Within r2SCAN+rVV10, MnHfSe4 [P2/m, #10] is found to have a V/N of 23.2 Å3/atom.

RbTmCl4 [C2/c, #15] was studied in r2SCAN+rVV10, where its V/N equals 30.8 Å3/atom.

Within r2SCAN, Ni3Pd12Cu [P4/mmm, #123] is found to have a V/N of 14.1 Å3/atom.

BaYPd10 [Pmmm, #47] was studied in r2SCAN, where its V/N equals 18.5 Å3/atom.

Within r2SCAN, Zr2NiPtCu2In2 [P-4m2, #115] is found to have a V/N of 16.5 Å3/atom.

Within r2SCAN+rVV10, UGeTe4 [Cmc21, #36] is found to have a V/N of 32.3 Å3/atom.

Within r2SCAN, CaMgPtGa [C2/m] is found to have a V/N of 21.0 Å3/atom.

Within r2SCAN, ScMo13P9 [P-6m2] is found to have a V/N of 14.5 Å3/atom.

Ca2PtPuO6 [C2/m] was studied in r2SCAN+U, where its V/N equals 14.1 Å3/atom.

Within r2SCAN, Mg8Ga2Ge [C2/m, #12] is found to have a V/N of 20.9 Å3/atom.

LaCeGeCl2 [P3m1, #156] was studied in r2SCAN+rVV10, where its V/N equals 28.8 Å3/atom.

ScCu4Al [F-43m] was studied in r2SCAN, where its V/N equals 13.6 Å3/atom.

Within r2SCAN, La2CoGeN [P21/m] is found to have a V/N of 21.0 Å3/atom.

Within r2SCAN, CaC2 [I4/mmm] is found to have a V/N of 15.9 Å3/atom. In the lab, CaC2 (P-1) shows a volume of 16.32 Å³/atom (diffraction).

SrMg3Rh [P21/m, #11] was studied in r2SCAN, where its V/N equals 24.5 Å3/atom.

Na2SiO2(OH)2·5H2O [P21, #4] was studied in r2SCAN+rVV10, where its V/N equals 8.3 Å3/atom. In the lab, it shows a volume of 8.80 Å³/atom (diffraction).

Within r2SCAN, beta-AuSe is found to have a V/N of 23.8 Å3/atom. In experiments on AuSe (C2/m), the volume is 23.02 Å³/atom (diffraction).

Within r2SCAN, K2Ag2US4 [C2/m, #12] is found to have a V/N of 24.2 Å3/atom.

La5GaSn2 [I4/mcm, #140] was studied in r2SCAN, where its V/N equals 32.6 Å3/atom.

Within r2SCAN, MnIr3Al2 [P4/mmm, #123] is found to have a V/N of 13.7 Å3/atom.

LaCuGaAl2 [Imm2, #44] was studied in r2SCAN, where its V/N equals 19.4 Å3/atom.

Within r2SCAN+U, Na2CuV2O4F6·2H2O [P21/c] is found to have a V/N of 10.4 Å3/atom.

Within r2SCAN, Cu4AuSn [F-43m, #216] is found to have a V/N of 14.2 Å3/atom.

CH5FO4PSc [P212121, #19] was studied in r2SCAN+rVV10, where its V/N equals 9.8 Å3/atom. In experiments on it, the volume is 10.21 Å³/atom (93 K, diffraction).